HSE12s predicts that Mg₄BC [P-3m1] (P-3m1 order with 100% unlike pairs) has a calculated energy band gap of 0.00 eV.
GGA-PBEsol gives iridium monosilicide [Pm-3m] a calculated energy band gap of 0.00 eV.
r2SCAN0 gives C7H8Cl2O4 [C2] (at 4 GPa) a calculated energy band gap of 6.24 eV.
GGA-PBEsol predicts that Mg₃ZnPb₂S₄Se₂ [P1] (-0.75% biaxial strain in the (001) plane) has a calculated energy band gap of 1.74 eV.
HSE gives Sr2RuFeO6 [C2/m] (+1% uniaxial strain along [100], other dimensions held) a calculated energy band gap of 1.50 eV.
revTPSS gives intermetallic MoIr₃ [P6₃/mmc] (+3% uniaxial strain along [1-100]) a calculated energy band gap of 0.00 eV.
TPSS gives PbMg₅S₄Se₂ [P3m1] a calculated energy band gap of 1.57 eV.
LDA predicts that the yttrium scandium aluminum nitride YSc₂Al₂N₅ [R3m] (remark: doubtful: the gap is so narrow that the bands may be crossed or inverted) has a calculated energy band gap of 0.07 eV.
GW (G₀W₀@PBE) gives lonsdaleite elemental silicon a calculated energy band gap of 0.99 eV. In experiments on Si (P63/mmc), the optical gap is 1.2 eV (4H, single crystal).
HSEsol predicts that MoIrNi [P21/m] (-1.5% biaxial strain in the (001) plane, other dimensions held) has a calculated energy band gap of 0.00 eV.
r2SCAN+D4 gives KGaOTe [Pmm2] a calculated energy band gap of 0.00 eV.
SG4 predicts that Ca3Nb2O8 [R-3m] has a calculated energy band gap of 4.15 eV.
evGW0@PBEsol predicts that phosphorus(III) fluoride [Ama2] has a calculated energy band gap of 10.38 eV.
r²SCAN predicts that intermetallic Rh₄AuMg₃ [Cmmm] has a calculated energy band gap of 0.00 eV.
r2SCAN+D3(BJ) predicts that Ca2FeO3Cl [P4/nmm] has a calculated energy band gap of 0.00 eV. When it is measured, the optical gap is 2.19 eV (from a direct-gap Tauc fit, at an unstated temperature, by optical absorption).
HSEsol gives TaNb₃As₂N₂ [Cm] a calculated energy band gap of 0.00 eV.
rSCAN predicts that PdNbSe [P213] has a calculated energy band gap of 0.00 eV.
GGA-PBEsol predicts that Cd2Zn4STe2Se3 [Cm] (-2% biaxial strain in the (001) plane) has a calculated energy band gap of 0.80 eV.
DD-RSH-CAM gives GaAsAl4N2P4 [Cm] (on the lattice of InGaAl4N2P4) a calculated energy band gap of 1.20 eV.
r²SCAN predicts that NaNbS2 [P-6m2] has a calculated energy band gap of 0.68 eV.
r2SCANh predicts that GdS2 [P21/c] (remark: doubtful: the step to a band edge, which was taken from another method's bands, may not hold here) has a calculated energy band gap of 0.67 eV.
PBEsol+DMFT gives intermetallic CoSn [Pm-3m] (on the lattice of CoAl) a calculated energy band gap of 0.00 eV. In experiments on unstrained CoSn (P6/mmm), the band gap is 0 eV (metallic, no gap).
HSE gives In₄GaB₂P₇ [Imm2] (+3% biaxial strain in the (010) plane) a calculated energy band gap of 1.11 eV.
DD-RSH-CAM predicts that Hf₄O₄TeS₃ [I4mm] (I4mm order with 57% unlike pairs) has a calculated energy band gap of 2.19 eV.